formula	symmetry	system	functional	volume per atom [Å³ per atom]	lab value
wurtzite AlN	-	uniaxial strain ∥ [11-20]: +1.5%	MACE-MPA-0+D3(BJ) (machine-learned potential)	10.5	unstrained AlN (P63mc): volume 10.43 Å³/atom (diffraction)
inverse Heusler CoTi2Si	-	+2% equibiaxial strain in (001)	DFT (PBE)	13.9	-
orthorhombic NbTiZrN3	Imm2, no. 44	+1.6% equibiaxial strain in (001)	RPBE	11.3	-
KNaPdF4	Fmm2	-	PBE+U	16.8	-
trigonal ordered SnS0.5Se1.5	P-3m1, no. 164	-3% equibiaxial strain in (0001)	PBE+D3(BJ)	24.0	-
Al2InGaO6	P-6m2	-	PET-OMat-S (machine-learned potential)	11.2	-
hexagonal MoHfCN	P-6, no. 174	-	DFT (PBEsol)	11.7	-
tetragonal ordered NaCl0.8I0.2	P4/mmm, no. 123	-	PET-OMAD-S (machine-learned potential)	25.1	-
L11 PtCu	R-3m	-	DFT-LDA	13.0	-
HgS	P63/mmc	-	DFT (PBEsol)	21.0	HgS (F-43m): volume 25.05 Å³/atom (diffraction)
V6CN5	P2/m	-	DFT (PBEsol)	8.5	-
orthorhombic Al2GaBN4	Fmm2, no. 42	-	PET-MAD-S 1.6 (machine-learned potential)	9.4	-
MgCd3S2Se2	P3m1	-	DFT (PBEsol)	25.9	-
Sn5Se2Te3	R-3m	-	r2SCAN meta-GGA	30.2	-
tetragonal NbKO3	P4mm, no. 99	uniaxial strain ∥ [100]: -1%	PET-OMat-S (machine-learned potential)	13.7	unstrained NbKO3 (P4mm): volume 12.98 Å³/atom (diffraction)
tetragonal ordered ZnSe0.4Te0.6	I-4m2, no. 119	-	PET-OMAD-S (machine-learned potential)	25.7	-
cuprite-type Ag2O	-	-	MACE-MPA-0 (machine-learned potential)	18.8	volume 17.98 Å³/atom (diffraction)
tetragonal Al2CuCo	P4/mmm, no. 123	4 GPa	EAM (force field)	12.9	-
Ti2HfCN2	P3m1	-	vdW-DF2	11.3	-
monoclinic NbW3S4Te4	Pm, no. 6	-	r2SCAN+D3(BJ)	22.5	-
monoclinic ordered Li2Ge0.5Si0.5S3	Cm, no. 8	-	DFT (PBE)	20.4	-
ZrMoN2	P-6m2	at 5 GPa	DFT (PBEsol)	10.5	-
betaII-VLi3O4	-	-	PET-OMat-S+D3(BJ) (machine-learned potential)	10.5	volume 10.65 Å³/atom (diffraction)
trigonal SiC	P3m1, no. 156	-	GFN1-xTB (tight binding)	11.8	SiC (24-layer polytype, R3m): volume 10.37 Å³/atom (diffraction)
cubic Ca4GeBr4	P-43m, no. 215	-	PBE+D3(BJ)	34.9	-
monoclinic ordered PdNi3Ge0.5Si3.5	Pm, no. 6	-	PET-OMat-S (machine-learned potential)	13.1	-
monoclinic ordered Sn2.5Ge1.5C	Cm, no. 8	-	PET-MAD-S 1.6 (machine-learned potential)	22.7	-
hexagonal Co6ZrGe6	P6/mmm, no. 191	-	DFT (PBE)	13.3	volume 13.32 Å³/atom (diffraction)
face-centered cubic Pt	-	-1.5% equibiaxial strain in (001)	GFN1-xTB (tight binding)	17.3	unstrained Pt (Fm-3m): volume 15.09 Å³/atom (diffraction)
Na2PtO6	R-3	-	DFT (PBE)	11.8	-
orthorhombic ordered InP0.875As0.125	Fmm2, no. 42	-1% equibiaxial strain in (001)	DFT (PBEsol)	25.5	-
orthorhombic GeO	Cmce, no. 64	-	r2SCAN+rVV10	14.6	-